- Ga2SeS, sheet: PBE0@PBE (remark: doubtful) E_vac − E_CBM 3.4 eV
- monoclinic VMnAs2Br2 (Pm): r2SCAN (remark: doubtful: it includes the strain energy of another functional's geometry) E_f -0.5 eV/atom
- wolframite-type scandium tantalate, uniaxial strain ∥ [001]: +1.5%: r2SCAN volume 12 Å3/atom
- TiNbCo4 (Pmma): PBEsol volume 12 Å3/atom
- orthorhombic gallium aluminum phosphide Ga5AlP6 (C222), +1.2% isotropic strain within the (001) plane: PBEsol directionally averaged hole effective mass (harmonic mean) 0.234 m0, ΔE vs. the undeformed cell 2.446 meV atom⁻¹, average in-plane normal stress (+ tensile, − compressive) 1.594 GPa
- orthorhombic zirconium nickel silicide ZrNiSi2 (Pmn2_1), (001) biaxial strain, ε∥ = +1%, ε⊥ = 0: PBEsol mean nearest-neighbour distance 2.459 Å, minimum first-shell distance around Zr 2.698 Å, longest center-to-vertex distance in the Zr coordination polyhedron 3.406 Å
- rutile-type silica: revTPSS (remark: doubtful: it includes the strain energy of another functional's geometry) E_f -2.8 eV/atom [expt.: formation enthalpy = -874.4 kJ/mol (stishovite, 298 K)]
- 2H-WSSe, +2% isotropic strain within the (0001) plane: PBE+D3(BJ) (remark: without LO-TO splitting) highest-frequency Γ mode without LO–TO splitting 408 1/cm [expt.: WSSe (Janus 2H-type monolayer, P3m1): highest zone-centre phonon = 420 cm⁻¹ (monolayer, 298 K, Raman)]
- hexagonal molybdenum vanadium selenide MoVSe4 (P-6m2), (0001) biaxial strain, ε∥ = -2.25%, ε⊥ = 0: rev-vdW-DF2 net spin moment 0.1 μB/atom
- spinel magnesium orthogermanate: rev-vdW-DF2 directionally averaged hole effective mass (harmonic mean) 0.918 m0
- tetragonal yttrium palladium indium oxide YPdInO4 (I4mm): MACE-MPA-0 (machine-learned potential) E_f -1.9 eV/atom
- rhombohedral Pb7S4Se3 (R-3m), uniaxial strain ∥ [0001]: +2.25%: PET-OMat-S (machine-learned potential) volume 28 Å3/atom
- LiBaGaF6 (P-31m): PBE+D3(BJ) (remark: doubtful: it includes the strain energy of another functional's geometry) E_f -2.9 eV/atom
- orthorhombic strontium lead titanium oxide SrPbTi2O6 (Pmm2), +3.6% [010] uniaxial strain, lateral dimensions fixed: PBE mean nearest-neighbour distance 2.004 Å, minimum first-shell distance around Ti 1.749 Å, longest center-to-vertex distance in the Ti coordination polyhedron 2.115 Å
- Zn4SSeTe2 (Pm): PBE mass per unit volume 5.086 g cm⁻³, mean nearest-neighbour distance 2.473 Å, a 7.216 Å, lattice constant b 4.172 Å, unit-cell parameter c 7.221 Å, lattice angle β of the conventional cell 109.5 °
- ZnSiN2 (P-6m2): PBE+D3(BJ) E_f 0.4 eV/atom
- TiMoS2Te2 (P-6m2), +0.5% biaxial strain in the (0001) plane: r2SCAN DOS near EF (about ±0.2 eV) 0.672 states/eV per atom
- cubic Mn-Fe-Co-In compound MnFeCoIn (F-43m): PBEsol mean nearest-neighbour distance 2.565 Å, a 5.923 Å, ⟨d⟩ from the In site to its 8 NNs 2.565 Å
- orthorhombic ZnSiO3 (zinc metasilicate) (Pnma): LDA (remark: doubtful: it includes the strain energy of another functional's geometry) E_f -2.5 eV/atom [expt.: ZnSiO3 (phase not stated): formation enthalpy = -1260 kJ/mol (298 K)]
- SnSi2Ge3 (I-4m2): PBE GH 44.78 GPa, modulus of elasticity (Hill average) 108.4 GPa, C11 129.2 GPa, C12 17.51 GPa, C13 40.13 GPa, C33 108.7 GPa
- wurtzite CdS (P63mc), -2.4% biaxial strain in the (0001) plane: PET-OMat-S (machine-learned potential) ΔE vs. the undeformed cell 8.486 meV atom⁻¹, average in-plane normal stress (+ tensile, − compressive) -2.166 GPa
- CsAgH4SO5 (Cm): MACE-MPA-0 (machine-learned potential) (remark: without LO-TO splitting) highest-frequency Γ mode without LO–TO splitting 3241 1/cm
- trigonal ordered MoSe0.5Te1.5 (P3m1), -1.5% isotropic strain within the (0001) plane: HSE06@PBE theoretical lowest direct bandgap 1.462 eV
- monoclinic ordered Sc0.75Al0.25N (Pm), -2% isotropic strain within the (010) plane: SCAN theoretical energy band gap 1.3 eV